Computed values

WMoC (No. 156), uniaxial ε_[1$\bar{1}$00] = -4.5%, ε$_⊥$ = 0
functional: LDA
electronic DOS in a window of about ±0.2 eV centered on the Fermi energy: 0.468 states/eV per atom
average v$_F$: 6.736 10⁵ m/s

monoclinic ZrO2 (P21/c)
functional: rigid-ion Morse (force field)
atomic volume: 11.8 Å^3/atom
experiment: volume = 11.70 Å³/atom (diffraction)